Compound	Space group	System	Theory	Remark	Result	observed
Re1 S4 Zr1	P-6m2	-	LDA (VWN)	-	DOS within ~0.2 eV of EF 0.595 states/eV per atom	-
Fe9 La1 P5	P6_3/mmc	-	GGA-PBE	-	volume 13.0 Å³/atom	-
WC-type MoN	P-6m2	-	optB88-vdW	-	volume 10.3 Å³/atom	MoN (P63mc): volume = 10.01 Å³/atom (diffraction)
C3 Hf3 Mo2 N3 W1	P31m	biaxially strained by +1% in the (0001) plane	MACE-MPA-0 (machine-learned potential)	-	total energy per atom referenced to zero strain 3.273 meV per atom; average in-plane stress (tensile positive) 4.556 GPa	-
SrEuAl8	Cmmm	-	GGA-PBE	-	volume 21.8 Å³/atom	-
Al1 As1 In1 P1	P3m1	ε_[11-20] = +1.5%, uniaxial	PET-MAD-S 1.6 (machine-learned potential)	-	total energy per atom referenced to zero strain 1.581 meV per atom; tension-positive uniaxial stress 1.351 GPa	-
Mg1 O10 Si4 Zn1	Amm2	-	SevenNet-0 (machine-learned potential)	-	K0 150 GPa	-
Cu1 Ga1 S1 Se1	Cc	-	RPBE	-	harmonic mean of the directional hole effective masses 0.255 mₑ	-
Br1 Cl1 Ni1	R3m	-	LDA	doubtful: it includes the strain energy of another functional's geometry	formation energy per atom -0.64 eV atom⁻¹	-
Mg2 Sb2 Sr1	P-3m1	-	GGA-PBE	-	formation energy per atom -0.76 eV atom⁻¹	-
Ga5Al5C6N2	P3m1	-	GGA-PBEsol	-	cell length a 3.306 Å; length of lattice vector c 22.25 Å; ρ_calc 4.602 g/cm^3; average nearest-neighbor distance ⟨dNN⟩ 1.946 Å; d_min(C–first shell) 1.889 Å; maximum first-shell bond length around carbon 2.228 Å	-
ZrO2	P42/nmc	-1.2% biaxial strain in the (110) plane	HSE06@PBE	-	calculated band gap 6.01 eV	unstrained ZrO2 (tetragonal, P42/nmc): band gap = 5.8 eV